| crystal | symmetry | case | experiment | theory | calculated band gap [eV] |
|---|---|---|---|---|---|
| Ni3In2Sb2 | C2/m | biaxial ε∥ = +1.5%, (001) plane | - | DFT-r2SCAN | 0.0 |
| ZnSiO3 | Ibam | ε_[100] = +1.5%, uniaxial | - | DFT (LDA) | 3.5 |
| In2AlSb3 | P3m1 | - | - | DFT-r2SCAN | 0.3 |
| anti-K2NiF4-type Ca4P2O | - | - | - | PBE+D3+SOC | 1.3 |
| BaSrZrTiO6 | F-43m | - | - | HSEsol | 3.8 |
| α-GeTe | R3m | biaxial ε∥ = -1.6%, (0001) plane | unstrained GeTe (R3m): optical gap = 0.8 eV (crystalline, approximate absorption edge, probably Burstein-shifted above the true gap) | DFT-HSE06 | 0.4 |
| SnSi3C4 | P-43m | ε_[111] = -2.4%, uniaxial | - | GFN1-xTB (tight binding) | 2.0 |
| AlMo | P3m1 | - | - | DFT-PBEsol | 0.0 |
| CdZn3SeTe3 | P3m1 | - | - | DFT-PBE | 0.2 |
| alpha-MoB2 | - | [0001], [11-20] shear strain component = +2.25% | unstrained MoB2 (hexagonal, P6/mmm): band gap = 0 eV (metallic, no gap) | DFT-PBEsol | 0.0 |
| CuGaW2O8 | P2 | - | - | DFT-PBE | 0.6 |
| Re2SSe2Te | P3m1 | fixed Sn2SSe2Te cell | - | rVV10 | 0.0 |
| Y2InN3 | P-3m1 | ε_[0001] = -2%, uniaxial | - | DFT (LDA) | 0.6 |
| TiZrO4 | R-3m | at 10 GPa | TiZrO4 (alloy, Pbcn) at ambient pressure: band gap = 3.65 eV (diffuse reflectance at room temperature) | HSEsol | 3.2 |
| Ba3SrTe4 | Pm-3m | +2% uniaxial strain along [110], other dimensions held | - | DFT-PBEsol | 1.5 |
| LiAu7O4 | C2/m | - | - | DFT-PBEsol | 0.4 |